With DFT-PBE, we obtain for MoOF2 in #123 (at a pressure of 3 GPa) a mean atomic volume of 15.3 Å³/atom. When YTaO4 (P2/c) at ambient pressure is measured, the volume is 12.21 Å³/atom (diffraction). With BLYP, we obtain for M'-YTaO4 (at a pressure of 7.5 GPa) a mean atomic volume of 12.3 Å³/atom. With DFT-PBEsol, we obtain for InAuAl2P4 in Pmm2 (-0.8% uniaxial strain along [010]) a mean atomic volume of 21.5 Å³/atom. Calculations on SnSSe in #156 (P3m1 chemical order, 20% hetero-pairs) with PET-OMat-S+D3(BJ) (machine-learned potential) yield a mean atomic volume of 24.1 Å³/atom.